Computed values

[MACE-MPA-0+D3(BJ) (machine-learned potential)] 3R-MoS2 in R3m, no. 160 (remark: without LO-TO splitting): highest Γ-point phonon frequency = 488 1/cm [experimental value: MoS2 (P63/mmc): highest zone-centre phonon = 470 cm⁻¹ (300 K, infrared reflectivity)]
[vdW-DF-cx] Hf2ZrTiO8 in Pm, +1.5% biaxial strain in the (001) plane: calculated bandgap = 3.04 eV
[PBEsol] nickel oxide NiO, nanosheet, under an in-plane biaxial strain of +1.5%: magnetic moment per atom = 0.55 Bohr magnetons per atom
[PBEsol] rock-salt InN in Fm-3m (remark: doubtful: the gap is so narrow that the bands may be crossed or inverted): calculated min. direct gap = 0.948 eV [experimental value: InN (wurtzite, P63mc): band gap = 0.69 eV (0 K)]
[PET-OMat-S (machine-learned potential)] CuPt-ordered In2SbAs in R3m, +1.2% biaxial strain in the (0001) plane: cell volume per atom = 33.7 Å³/atom
[SevenNet-l3i5 (machine-learned potential)] manganese nickel phosphide MnNiP2 in P-3m1, no. 164: Hill-averaged shear modulus GH = 42.65 GPa, E_VRH = 117.6 GPa, elastic tensor component C11 = 170.2 GPa, elastic tensor component C12 = 134.8 GPa, elastic tensor component C13 = 159.4 GPa, elastic tensor component C33 = 282.5 GPa
[SevenNet-l3i5 (machine-learned potential)] ScNbSiGe in Pmc2_1, no. 26: ΔHf = -0.64 eV per atom
[PBE] tin lead silicide SnPb5Si2 in P3m1, no. 156: cell volume per atom = 36.4 Å³/atom
[rev-vdW-DF2] WTaSe2Te2 in P3m1, no. 156: cell volume per atom = 23.7 Å³/atom
[PET-OMat-S (machine-learned potential)] ordered Hf0.4Zr0.6N in C2/m, no. 12, (010) biaxial strain, ε = -2.4%: total energy per atom referenced to zero strain = 20.41 meV/atom, average in-plane stress (tensile positive) = -11.82 GPa
[LDA] orthorhombic perovskite YGaO3: calculated min. direct gap = 3.894 eV
[PBEsol] rock-salt TiC (remark: without LO-TO splitting): highest Γ-point phonon frequency = 541 1/cm